Q: What does revPBE give for CoFe2Ni [P-6m2]?
A: The magnetic moment per atom is 1.8 μB/atom.

Task: estimate the LDA result for a 2D sheet of Bi2SeTe2 (bilayer, 180° twist, Te on top of Bi) (remark: doubtful).
Answer: ionization potential 5.3 eV

Task: estimate the PBE+D3(BJ) result for a sheet of TaSe2.
Answer: lattice parameter a 3.438 Å, average distance from each atom to its closest neighbor 2.602 Å and vertical height h between the lowest and highest atoms 3.364 Å

Q: What does PBE give for VTaC2 [R-3m]?
A: The volume per atom is 10 Å³ per atom.

Measurements on AgGaSe2 (I-42d) find a volume of 24.42 Å³/atom (diffraction).
Q: What does r2SCAN give for chalcopyrite AgGaSe2?
A: The volume per atom is 25 Å³ per atom.

Task: estimate the LDA result for ordered Mo0.5W0.5GeSi [C2/m] (2/2 SL).
Answer: volume per atom 14 Å³ per atom

Task: estimate the PBEsol result for EuSi4Sr [I-4m2].
Answer: magnetic moment per atom 1.1 μB/atom

Q: What does LDA give for LaThZn4 [Pmma] (2/2 SL)?
A: The DOS near EF (about ±0.4 eV) is 0.939 states/eV per atom.

Task: estimate the r2SCAN result for B6Fe4NiPt [Amm2] (1/1 SL).
Answer: maximum atom-resolved spin moment 1.593 Bohr magnetons

Task: estimate the HSE06 result for KLaRu2O6 [P4/mmm] (remark: doubtful).
Answer: maximum atom-resolved spin moment 1.399 Bohr magnetons

Task: estimate the PET-OMat-S (machine-learned potential) result for PtAg2Au2 [P2/m] (1 + 1 superlattice).
Answer: volume per atom 17 Å³ per atom

Q: What does PBEsol give for MgZnPI [Pm] (3 + 3 superlattice)?
A: The mass density is 3.752 g/cm3, the average distance from each atom to its closest neighbor is 2.453 Å, the lattice parameter a is 7.173 Å, the unit-cell parameter b is 12.56 Å, the unit-cell edge length c is 7.660 Å and the angle β between the conventional lattice vectors a and c is 107.7 deg.

Task: estimate the PBE result for Fe2CoPt3NiRh [Pm] (2 + 2 superlattice).
Answer: DOS near EF (about ±0.4 eV) 0.940 states/eV per atom, spin polarization around the Fermi energy -24.11 % and maximum atom-resolved spin moment 3.066 Bohr magnetons

Q: What does PBEsol give for HfTiSiGe [Pm]?
A: The formation energy from the elements is -0.8 eV per atom.

Q: What does MACE-MPA-0 (machine-learned potential) give for CNZr3 [R32]?
A: The polycrystalline shear modulus in the Voigt-Reuss-Hill approximation is 94.53 GPa, the E_Hill is 242.4 GPa, the elastic modulus C11 is 313.3 GPa, the elastic modulus C12 is 118.4 GPa, the elastic modulus C13 is 119.5 GPa and the elastic modulus C33 is 330.0 GPa.

Task: estimate the LDA result for BaCaZr2O6 [Amm2] (remark: doubtful: it includes the strain energy of another functional's geometry).
Answer: formation energy from the elements -3.6 eV per atom

Task: estimate the PBEsol result for ordered Zn0.5Cd0.5Te [P3m1] (1/1 SL).
Answer: hole conductivity effective mass (directional harmonic mean) 0.152 m_0

Q: What does PBE+D3(BJ) give for a 2D sheet of BiSbSe3 (bilayer, 180° twist, Se on top of Sb)?
A: The bilayer E_bind per unit area is 0.382 J/m².

Task: estimate the TPSS result for MgFeS2O8 [C2/m] (1 + 1 superlattice) (remark: doubtful: it includes the strain energy of another functional's geometry).
Answer: formation energy from the elements -1.6 eV per atom

Task: estimate the PET-OMat-S (machine-learned potential) result for CoFeNiPt [P4/mmm].
Answer: bulk modulus B0 188 GPa

Q: What does PBEsol give for Ti2TaAlC2 [P63/mmc]?
A: The calculated band gap is 0.0 eV.

Task: estimate the MACE-MPA-0 (machine-learned potential) result for CHfNZr [P3m1] (1/1 SL).
Answer: volume per atom 12 Å³ per atom

Q: What does r²SCAN+D3(BJ) give for ordered Hf0.5Zr0.5Ta0.5Nb0.5Se4 [P2/m] (1/1 SL)?
A: The mean interatomic distance between tantalum and its 6 nearest neighbouring atoms is 2.605 Å and the mean interatomic distance between niobium and its 6 nearest neighbouring atoms is 2.617 Å.

Task: estimate the PBEsol result for a 2D sheet of IrO2.
Answer: DOS near EF (about ±0.2 eV) 0.857 states/eV per atom